DFT results

[DFT (PBE)] ScNbB₂ [No. 31], C_B defect (site 1 of 2), site fraction 1/16: lattice constant a = 3.142 Å, lattice constant b = 6.462 Å, lattice constant c = 4.778 Å, mean distance from the doped site to its 2 nearest neighbours = 1.759 Å, change in volume per atom = -0.850 %
[DFT (PBEsol)] ScAu₂In, (110) film, slab thickness of about 7 Å: lattice constant a = 4.728 Å, lattice constant b = 6.686 Å, mean distance to the nearest neighbour = 2.866 Å, height between the outermost atoms = 5.098 Å
[r2SCAN meta-GGA] Ge₂Sb₂Se₅, sheet: lattice constant a = 4.009 Å, height between the outermost atoms = 13.35 Å
[DFT (PBE)] FeNi4 [C2/m], Ag substituting for Ni, 1 in 24: lattice constant a = 7.968 Å, lattice constant b = 3.564 Å, lattice constant c = 5.633 Å, mean distance from the doped site to its 12 nearest neighbours = 2.592 Å, change in volume per atom = 2.106 %
[rVV10] ordered W₀.₅Mo₀.₅Se₂ [No. 187], N_Se defect (next to 3 Mo), site fraction 1/16: lattice constant a = 3.330 Å, lattice constant c = 13.15 Å, mean distance from the doped site to its 3 nearest neighbours = 2.010 Å, change in volume per atom = -1.363 %
[DFT (PBEsol)] NaHF₂ [No. 140]: lattice constant a = 5.193 Å, lattice constant c = 5.874 Å
[DFT (PBEsol)] ordered Hf₀.₅Ti₀.₅O₂ [No. 12]: lattice constant a = 10.77 Å, lattice constant b = 3.885 Å, lattice constant c = 7.754 Å, density = 6.377 g/cm³, mean distance to the nearest neighbour = 1.961 Å, β of the conventional cell = 111.2 ° [experimental value: Hf0.5Ti0.5O2 (Pbcn): density = 7.21 g/cm³]
[DFT (PBE)] Mg3B2S6 [Pnnm], Sb substituting for Mg (site 2 of 2), 16.7% Sb: lattice constant a = 5.779 Å, lattice constant b = 6.862 Å, lattice constant c = 10.59 Å, mean distance from the doped site to its 6 nearest neighbours = 2.743 Å, change in volume per atom = 2.604 %
[DFT (PBE)] Ge₂Si₂C [No. 8]: lattice constant a = 6.320 Å, lattice constant b = 3.653 Å, lattice constant c = 15.39 Å
[PBE+D3(BJ)] TaMo3S6Se2 [Pm], Cl substituting for S (site 2 of 6), 1 in 12: lattice constant a = 5.572 Å, lattice constant b = 3.214 Å, lattice constant c = 12.25 Å, mean distance from the doped site to its 3 nearest neighbours = 2.487 Å, change in volume per atom = 0.308 %
[DFT (PBE)] Al₃PAs₂ [No. 8]: lattice constant a = 17.42 Å, lattice constant b = 4.004 Å, lattice constant c = 8.010 Å
[DFT (PBE)] γ-Nb₄N₃, O_N defect (site 1 of 2), site fraction 1/15: lattice constant a = 4.405 Å, lattice constant c = 8.650 Å, mean distance from the doped site to its 6 nearest neighbours = 2.269 Å, change in volume per atom = 0.201 %
[DFT (PBEsol)] beta-Si3N4 [P63/m], Ce substituting for Si, 1 in 12: lattice constant a = 7.812 Å, lattice constant c = 2.979 Å, mean distance from the doped site to its 4 nearest neighbours = 2.118 Å, change in volume per atom = 6.365 %
[r2SCAN meta-GGA] HfSn3S8, sheet: lattice constant a = 3.657 Å, lattice constant b = 12.74 Å, mean distance to the nearest neighbour = 2.560 Å, height between the outermost atoms = 2.947 Å, mean distance from S to its 3 nearest neighbours = 2.569 Å
[PBE+D3(BJ)] NbO₂ [No. 194]: lattice constant a = 2.966 Å, lattice constant c = 9.482 Å, density = 5.742 g/cm³, mean distance to the nearest neighbour = 2.076 Å, mean spacing of the layers = 4.741 Å [experimental value: NbO2 (I41/a): density = 5.9 g/cm³ (single crystal, 293 K)]
[r2SCAN meta-GGA] CuCrS₂ [No. 160]: lattice constant a = 3.512 Å, lattice constant c = 18.35 Å [experimental value: a = 3.48, c = 18.68 Å (layered rhombohedral R3m, powder XRD)]
[DFT (PBE)] VAl [No. 123]: lattice constant a = 2.673 Å, lattice constant c = 4.019 Å, density = 4.507 g/cm³, mean distance to the nearest neighbour = 2.673 Å, shortest distance between two atoms = 2.673 Å
[DFT (PBEsol)] La₂AuAgSb₄ [No. 115], Cu_Ag defect, site fraction 1/4: lattice constant a = 4.389 Å, lattice constant c = 10.48 Å, mean distance from the doped site to its 12 nearest neighbours = 3.104 Å, change in volume per atom = -0.637 %
[r²SCAN+D3(BJ)] Hf4ZrSe10 [C2/m]: lattice constant a = 13.98 Å, lattice constant b = 3.754 Å, lattice constant c = 14.39 Å, density = 7.015 g/cm³, mean distance to the nearest neighbour = 2.663 Å, β of the conventional cell = 92.19 °
[DFT (PBE)] SrMn2O4 [C2/c]: lattice constant a = 8.497 Å, lattice constant b = 9.845 Å, lattice constant c = 6.010 Å
[DFT (PBE)] SrHfSb4 [Aem2]: lattice constant a = 18.80 Å, lattice constant b = 6.105 Å, lattice constant c = 6.048 Å
[DFT (PBE)] ordered NaTa₀.₅Nb₀.₅O₃ [No. 146]: lattice constant a = 5.544 Å, lattice constant c = 13.82 Å
[r2SCAN meta-GGA] BeZn₃S₄ [No. 156], P_S defect (site 2 of 4), site fraction 1/16: lattice constant a = 3.710 Å, lattice constant c = 12.30 Å, mean distance from the doped site to its 4 nearest neighbours = 2.243 Å, change in volume per atom = 0.090 %
[DFT (PBEsol)] Ba₂FeTaO₆ [No. 123], N_O defect (next to 1 Fe and 1 Ta), 8.33% N substitution: lattice constant a = 4.020 Å, lattice constant c = 8.031 Å, mean distance from the doped site to its 2 nearest neighbours = 1.907 Å, change in volume per atom = -2.167 %
[PBE+D3(BJ)] ε-GaSe, Zn_Ga defect (site 2 of 2), (0001)-oriented, in-plane biaxial strain of +1%, 1 of 16 sites doped: lattice constant a = 3.817 Å, lattice constant c = 15.50 Å, mean distance from the doped site to its 4 nearest neighbours = 2.446 Å, change in volume per atom = -1.833 %
[DFT (PBEsol)] MnP₂O₆ [No. 162], N_O defect, site fraction 1/18: lattice constant a = 4.509 Å, lattice constant c = 4.554 Å, mean distance from the doped site to its 2 nearest neighbours = 1.706 Å, change in volume per atom = -2.325 %
[PBE+D3(BJ)] Mo2SSe3 [P3m1], V substituting for Mo (next to 6 Se), 1 in 8: lattice constant a = 3.249 Å, lattice constant c = 12.44 Å, mean distance from the doped site to its 6 nearest neighbours = 2.472 Å, change in volume per atom = -0.774 %
[DFT (PBEsol)] NaFeAs, (100) film, ≈14-Å-thick layer, indices in the ordered crystal's lattice basis (remark: doubtful): lattice constant a = 3.861 Å, lattice constant b = 6.860 Å, mean distance to the nearest neighbour = 2.486 Å, height between the outermost atoms = 12.56 Å
[r2SCAN meta-GGA] CsCrS2 [R-3m]: lattice constant a = 3.719 Å, lattice constant c = 23.17 Å, density = 4.471 g/cm³, mean distance to the nearest neighbour = 2.706 Å, shortest distance between two atoms = 2.477 Å
[r²SCAN+D3(BJ)] ordered W₀.₅Mo₀.₅S₀.₂₅Se₁.₇₅ [No. 156]: lattice constant a = 3.283 Å, lattice constant c = 25.92 Å
[DFT (PBE)] LiC₆ [No. 65], B_C defect, site fraction 1/24: lattice constant a = 4.348 Å, lattice constant b = 7.536 Å, lattice constant c = 3.764 Å, mean distance from the doped site to its 3 nearest neighbours = 1.504 Å, change in volume per atom = 1.512 %
[DFT (PBE)] ordered Zr₀.₇₅Ti₀.₂₅N [No. 221]: lattice constant a = 4.526 Å